Simulation summary

monoclinic niobium(IV) oxide (NbO2) (C2/m, monoclinic), ε_biax = -1.2% in the (100) plane by DFT (PBEsol) → volume 13 Å³ per atom [measured: unstrained NbO2 (I41/a): volume = 11.68 Å³/atom (diffraction)]
antiperovskite Co3InN, ferromagnetic order by DFT (PBEsol) → volume 11 Å³ per atom
trigonal ordered Ge0.5Sn0.5S1.5Se0.5 (P3m1, trigonal) by PBE+D3(BJ) → volume 22 Å³ per atom
4H-carborundum, ε_biax = +1.2% in the (0001) plane by non-SCC DFTB (tight binding) → volume 11 Å³ per atom [measured: unstrained SiC (R3m): volume = 10.35 Å³/atom (diffraction)]
orthorhombic O9Sn2Sr3Zr (Cmmm, orthorhombic) by rigid-ion Morse (force field) → volume 14 Å³ per atom
orthorhombic tungsten monophosphide by PET-MAD-S 1.6 (machine-learned potential) → volume 15 Å³ per atom [measured: volume = 14.39 Å³/atom (diffraction)]
monoclinic ordered In0.75Ga0.25N (Cm, monoclinic), ε_biax = -1.2% in the (100) plane by SevenNet-l3i5+D3(BJ) (machine-learned potential) → volume 14 Å³ per atom
paraelectric lithium metaniobate by DFT (PBEsol) → volume 11 Å³ per atom [measured: volume = 10.29 Å³/atom (diffraction)]
GaP (R-3m) by MACE-MPA-0 (machine-learned potential) → volume 21 Å³ per atom [measured: GaP (F-43m): volume = 20.24 Å³/atom (diffraction)]
ilmenite-type MgSnO3 (R-3), R-3 order with 25% unlike pairs by MACE-MPA-0 (machine-learned potential) → volume 12 Å³ per atom
orthorhombic ordered Hf0.5Zr0.5TaSi2 (Pmm2, orthorhombic), ε_biax = +1% in the (001) plane by DFT-LDA → volume 16 Å³ per atom
rhombohedral yttrium orthoscandate (YScO3) (R-3c, rhombohedral) by DFT (PBE) → volume 13 Å³ per atom